## Pt3Ga (space group P4/mbm, No. 127)
DFT (r2SCAN) results
average volume per atom: 15.0 Å³ per atom
experiment: volume 14.76 Å³/atom (diffraction)

## La4PtO8 (space group C2/m)
r²SCAN+U+rVV10 results
average volume per atom: 16.5 Å³ per atom

## Li2C2H2N10·3H2O (space group P-1, No. 2)
r²SCAN+D4 results
average volume per atom: 9.1 Å³ per atom
experiment: volume 9.37 Å³/atom (100 K, diffraction)

## Y3ZnN (space group Pm-3m, No. 221)
DFT (r2SCAN) results
average volume per atom: 21.6 Å³ per atom